Sc2S2Se in #164 / LDA (remark: doubtful: it includes the strain energy of another functional's geometry) / ΔHf: -1.51 eV/atom
ordered Ga0.5Sc0.5N in #187 / PBE0 / theoretical energy band gap: 2.29 eV
t-hafnia / GGA-PBE / V/N: 11.3 Å3/atom; vs experiment: HfO2 (P21/c): volume 11.53 Å³/atom (diffraction)
B2 AlRu in Pm-3m / r²SCAN / ΔHf: -0.73 eV/atom; vs experiment: formation enthalpy -0.643 eV per atom (give or take 0.017, by direct synthesis calorimetry)
GeSi2 in #12 / GGA-PBEsol / a: 20.27 Å / lattice parameter b: 3.901 Å / cell length c: 6.756 Å / mass per unit volume: 3.397 g/cc / mean nearest-neighbour distance: 2.374 Å / β (conventional cell): 109.4 deg
CuZnO2 in P3m1 / GGA-PBE / average DOS within approximately ±0.2 eV of the Fermi level: 0.661 states/eV per atom / mean Fermi speed: 2.152 10⁵ m/s
W3MoSe4Te4 in #25, -1% [001] uniaxial strain / HSE / theoretical smallest valence-to-conduction band gap at the same k-point: 1.340 eV
NbW2CN2 in #156 / PET-OMat-S (machine-learned potential) / single-crystal elastic constant C44: 163.8 GPa / ν (Hill average): 0.258 / polycrystalline longitudinal sound velocity: 6.830 km/s / polycrystalline shear wave velocity: 3.904 km/s / Debye temperature ΘD from the average sound velocity: 585.4 K
Ga5AlN6 in P31m, -0.75% biaxial strain in the (0001) plane / HSE06@PBE / theoretical smallest valence-to-conduction band gap at the same k-point: 3.389 eV
CoSnO3 in R-3 / GGA-PBEsol (remark: not the ground state) / mass per unit volume: 6.678 g/cc / mean nearest-neighbour distance: 2.030 Å / a: 5.291 Å / cell length c: 13.89 Å / mean Co-site bond distance (CN = 6): 2.103 Å
H3AlS3 in P212121 / LDA (remark: doubtful: it includes the strain energy of another functional's geometry) / ΔHf: -0.59 eV/atom
NaHgSc2Te4 in #123 / AM05 (remark: without LO-TO splitting) / highest phonon wavenumber at q = 0 (without LO–TO splitting): 220 cm-1
Ge7Si5 in #5 / HSEsol / theoretical energy band gap: 1.01 eV
Sr2SbTaO6 in P4/mmm, at 8 GPa / PET-MAD-S 1.6 (machine-learned potential) / V/N: 13.4 Å3/atom
HfTiZr2O8 in #121 / PBEsol+U / theoretical energy band gap: 3.59 eV
FePtNi2 in #47 / GGA-PBE / V/N: 12.5 Å3/atom
LiRu3Si2 in #191 / PET-OMat-S (machine-learned potential) / arithmetic mean of the Voigt and Reuss shear moduli: 39.36 GPa / Hill Young's modulus EH: 108.8 GPa / single-crystal elastic constant C11: 164.2 GPa / single-crystal elastic constant C12: 138.7 GPa / single-crystal elastic constant C13: 135.6 GPa / single-crystal elastic constant C33: 285.0 GPa
Pb2ZrSnO6 in #87, pressurized to 8 GPa / GGA-PBEsol / electron effective mass: 0.30 m₀
PbSiGe2 in #25, -0.8% [100] uniaxial strain / TPSS / average DOS within approximately ±0.2 eV of the Fermi level: 0.072 states/eV per atom
W2CO in P-6m2 / SevenNet-0 (machine-learned potential) / lowest zone-centre optic mode frequency (negative when imaginary): -276.0 cm-1
Zn7S4Se3 in R3m, +1.6% biaxial strain in the (0001) plane / HSE / theoretical energy band gap: 2.57 eV
Cd2MoSiO6 in #225 / r²SCAN / average DOS within approximately ±0.2 eV of the Fermi level: 0.296 states/eV per atom / degree of spin polarisation around EF: 86.25 % / maximum local spin moment: 0.967 μ_B
BaPbBr6 in #166 / SCAN (remark: doubtful: it includes the strain energy of another functional's geometry) / ΔHf: -1.31 eV/atom
TaNb2AsO10 in #6, uniaxial [010] strain of -3%, laterally clamped / HSE / theoretical energy band gap: 2.01 eV